formula & symmetry & system & functional & remark & result & experimental value \\
\hline
NiCu$_2$ & P$\bar{3}$m1 & - & PBEsol & - & e-ph resistivity at 300 K (I ∥ ab) 2.924 μΩ-cm; phonon contribution to the c-axis resistivity at 300 K 2.977 μΩ-cm; λ$_e$-ph 0.104; 300 K electron mean free path 28.47 nm & - \\
SrBe$_2$PAs & I4mm & - & PBEsol & - & Voigt–Reuss–Hill shear modulus 37.55 GPa; aggregate Young's modulus Y (VRH) 95.68 GPa; C11 172.5 GPa; C12 11.95 GPa; C13 36.52 GPa & - \\
Ti4SnGeAs2Te4 & I-42m & - & rVV10 & - & volume per atom 21.4 Å³/atom & - \\
In$_2$Bi & P6$_3$/mmc & - & LDA & doubtful: it includes the strain energy of another functional's geometry & formation energy from the elements 0.03 eV atom⁻¹ & - \\
RbScTe2 & P63/mmc & +0.8% biaxial strain in the (0001) plane & r2SCAN & - & calculated bandgap energy 1.27 eV & - \\
TiPtAu & P4/nmm & - & vdW-DF2 & - & volume per atom 18.1 Å³/atom & - \\
SrMgZn2F8 & Cmmm & +2.4% biaxial strain in the (001) plane & PBEsol & - & strain energy 6.104 meV atom⁻¹; ⟨σ$_∥$⟩ (tension positive) 3.013 GPa & - \\
CdLa$_2$ & Cmcm & - & HSE06 & - & lowest zone-centre optic mode frequency (negative when imaginary) 20.14 1/cm & - \\
CsInW$_2$O$_8$ & P$\bar{3}$m1 & - & r2SCAN & doubtful: two programs disagree under PBEsol & m$_e$* 3.78 m₀ & - \\
Cu5Si & P-62m & -1% uniaxial strain along [11-20] & HISS & - & calculated bandgap energy 0.00 eV & - \\
GeS$_2$ & P4$_2$/nmc & - & r2SCAN+D3(BJ) & - & total-energy difference E − E_I$\bar{4}$2d 27.30 meV atom⁻¹ & - \\
PbO2 & I41/amd & +1.5% biaxial strain in the (100) plane & r2SCAN & without LO-TO splitting & maximum zone-center phonon frequency (no LO-TO splitting) 638 1/cm & unstrained PbO2 (P42/mnm): highest zone-centre phonon = 653 cm⁻¹ (Raman) \\